First-principles data

QSGW with the vertex gives CaAl2Si2-type BaMg2As2 [P-3m1, trigonal] a QP energy gap at the vertex-corrected QSGW level of 2.17 eV and a smallest direct gap in vertex-corrected quasiparticle self-consistent GW of 2.65 eV.

QSGW with the vertex predicts that wurtzite GaP [P6_3mc, hexagonal] has a QP energy gap at the vertex-corrected QSGW level of 2.37 eV and a smallest direct gap in vertex-corrected quasiparticle self-consistent GW of 2.37 eV. When GaP (P63mc) is measured, the band gap is 2.19 eV (nanostructure, film, 10 K, photoluminescence excitation).

QSGW with the vertex predicts that Ag2CdSiSe3S [Cm, monoclinic] has a QP energy gap at the vertex-corrected QSGW level of 1.93 eV and a smallest direct gap in vertex-corrected quasiparticle self-consistent GW of 2.04 eV.

QSGW with the vertex predicts that double perovskite Sr2ScSbO6 [P2_1/c, monoclinic] has a QP energy gap at the vertex-corrected QSGW level of 7.30 eV and a smallest direct gap in vertex-corrected quasiparticle self-consistent GW of 7.30 eV.